r²SCAN+rVV10 predicts that Ba₂Si (dibarium silicide) (Pnma, No. 62) has a volume of 37.8 Å³/atom.
r2SCAN predicts that Ba₂CuO₂Br (R3̄m, No. 166) has a volume of 26.1 Å³/atom. As measured, it has a volume of 25.94 Å³/atom (diffraction).
r2SCAN predicts that CuNbF₆ (P3̄1c, No. 163) has a volume of 13.3 Å³/atom.
PBE gives BaAu (P6₃/mmc, No. 194) a volume of 37.9 Å³/atom. Experiment gives BaAu (Pnma) a volume of 32.83 Å³/atom (diffraction).
r²SCAN+rVV10 predicts that rhombohedral LaAlO3 (R-3c) has a volume of 10.8 Å³/atom. Measurements on it find a volume of 10.85 Å³/atom (diffraction).
BEEF-vdW predicts that Tb₂ThNi₂ (C2/m, No. 12) has a volume of 23.7 Å³/atom.
HSE06+D3 predicts that Hg3SiO2F6 (P-3m1) has a volume of 15.6 Å³/atom.
r2SCAN gives In₂BP₃O₁₂ (P6₃/m, No. 176) a volume of 12.6 Å³/atom. In experiments on it, the volume is 12.42 Å³/atom (293 K, diffraction).
r2SCAN gives ZnBe₂O₃ (Cmc2₁, No. 36) a volume of 8.3 Å³/atom.
r2SCAN predicts that PbPtS₂ (P4bm, No. 100) has a volume of 22.1 Å³/atom.
r²SCAN+rVV10 predicts that Tl2PdCl4 (P4/mmm) has a volume of 29.6 Å³/atom. In the lab, it shows a volume of 31.39 Å³/atom (diffraction).
r²SCAN+rVV10 predicts that Er₂TeS₂ (Immm, No. 71) has a volume of 28.8 Å³/atom.